Simulation summary

Calculations on CdIn2F8 (space group C2/m) with DFT-HSE06 yield a calculated band gap of 5.59 eV.
With DFT-r2SCAN, we obtain for Mn5Pd6Ga (space group Immm) a V_zz(Ga) of -0.30 ×10²¹ V/m², an EFG asymmetry (Ga) of 0.44, a Ga quadrupolar coupling constant C_Q (absolute value) of 1.25 MHz and a frequency of the uppermost Ga NQR line of 0.643 MHz.
With DFT-r2SCAN, we obtain for Ca2MgPt2 (space group Immm) a stiffness coefficient c44 of 24.7 GPa, a stiffness coefficient c55 of 35.1 GPa and a stiffness coefficient c66 of 36.0 GPa.
Calculations on Co2In3 (space group C2/m) with DFT-r2SCAN yield an average volume per atom of 18.3 Å³/atom.
With DFT-HSE06, we obtain for C12H8CoN4 (space group C2/c) a calculated band gap of 3.68 eV.
Calculations on Ba2RuPtP (space group P4/nmm) with r2SCAN+rVV10 yield an E_form of -0.85 eV per atom.
With DFT-r2SCAN, we obtain for SrPt2GeSb (space group P2_1/m) an unscreened Drude plasma frequency ħω_p of 4.61 eV, a smallest eigenvalue of the unscreened plasma frequency tensor of 3.13 eV, a lowest plasmon energy of 13.28 eV, a −ε′/ε″ (633 nm) of 0.54, a solar-weighted absorptance of an optically thick sample of 40 % and a luminous transmittance of a 10 nm thick film of 39 %.
With DFT-r2SCAN, we obtain for L10 PdZn (space group P4/mmm) a ħω_p of 7.46 eV, a √⟨v_F²⟩ of 10.2 ×10⁵ m/s, a resistivity–mean free path product (ρλ) of 9.29 ×10⁻¹⁶ Ω m², a plasma frequency along the direction where it is lowest of 6.37 eV, a highest plasma frequency ω_p in any direction of 7.95 eV and a ρλ product along the best axis of 7.97 ×10⁻¹⁶ Ω m².
Calculations on Yb2RuOsO6 (space group C2/m) with DFT-r2SCAN yield a calculated band gap of 0.00 eV.
With DFT-HSE06, we obtain for Cs2NaVCl6 (space group Fm-3m) a calculated band gap of 2.96 eV. When it is measured, the band gap is 2.64 eV (optical absorption).
With r2SCAN+rVV10, we obtain for K5Mn2S6 (space group C2/c) an average volume per atom of 29.0 Å³/atom.
With GW (G₀W₀@r2SCAN), we obtain for MgZr2O5 (space group Cmcm) a calculated minimum vertical gap between the valence and conduction bands of 7.01 eV, a quasiparticle renormalization factor Z at the VBM of 0.77, a Z(CBM) of 0.81, a calculated electronic band gap E_g with SOC included of 6.89 eV and a calculated direct gap E_g,dir with spin-orbit coupling included of 7.01 eV.
With DFT-r2SCAN, we obtain for La2NiIr3Ge4 (space group P-4m2) a nearest-neighbour bond length d(Ir–Ge) of 2.48 Å, a nearest-neighbour bond length d(Ni–Ge) of 2.49 Å and a nearest-neighbour bond length d(La–Ir) of 3.26 Å.
Calculations on Ba2CaSb2 (space group P2_1/c) with r2SCAN+rVV10 yield a barium 5p occupation number per atom of 6.0, a DOS-weighted average of E − E_VBM over occupied Ba 5p states of -13.30 eV, an antimony 5s occupation number per atom of 1.8, a DOS-weighted average of E − E_VBM over occupied Sb 5s states of -7.64 eV, an antimony 5p occupation number per atom of 5.0 and a DOS-weighted average of E − E_VBM over occupied Sb 5p states of -0.76 eV.
With DFT-HSE06, we obtain for ordered Cs0.5Rb0.5SrAs (space group P4mm) a calculated band gap of 1.50 eV.
Calculations on AgCu2ZrCl8 (space group P-1) with r2SCAN+rVV10 yield a calculated minimum vertical gap between the valence and conduction bands of 0.45 eV.
With DFT-r2SCAN, we obtain for CaNiZnGe2 (space group I-4m2) a nearest-neighbour bond length d(Ni–Ge) of 2.44 Å, a nearest-neighbour bond length d(Zn–Ge) of 2.44 Å and a nearest-neighbour bond length d(Ca–Ge) of 3.15 Å.
With DFT-r2SCAN, we obtain for La2Ir4ZnSi3 (space group P-4m2) a Fermi-level density of states g(E_F) in the presence of SOC of 0.60 per eV per atom and an atomization energy per atom with SOC of 5.86 eV per atom.
Calculations on Tl2HfI2Cl4 (space group C2/m) with r2SCAN+rVV10 yield an average electron effective mass of 2.00 m0.
With DFT-r2SCAN, we obtain for SrMgPt2Ge2 (space group P-3m1) a Mg quadrupolar coupling constant C_Q (absolute value) of 4.69 MHz, a frequency of the uppermost Mg NQR line of 1.41 MHz, a V_zz(Ge) of 10.3 ×10²¹ V/m², an EFG asymmetry (Ge) of 0.00, a Ge quadrupolar coupling constant C_Q (absolute value) of 49.0 MHz and a frequency of the uppermost Ge NQR line of 8.17 MHz.
Calculations on Pd6PtCu5 (space group Cmmm) with DFT-r2SCAN yield an E_form of -0.09 eV per atom.
Calculations on TlBaUS4 (space group I4mm) with DFT-HSE06 yield a calculated minimum vertical gap between the valence and conduction bands of 2.16 eV.
Calculations on La2Ag4ZnGa3 (space group P-4m2) with DFT-r2SCAN yield a maximum ρλ over the transport axes of 22.6 ×10⁻¹⁶ Ω m².
With DFT-HSE06, we obtain for Sr2CoWO6 (space group P2_1/c) a magnitude of the largest Co magnetic moment within atomic spheres of 2.64 μB. Experimentally, it has an ordered moment of 2.35 μB (powder, for Co, 4 K, neutron diffraction).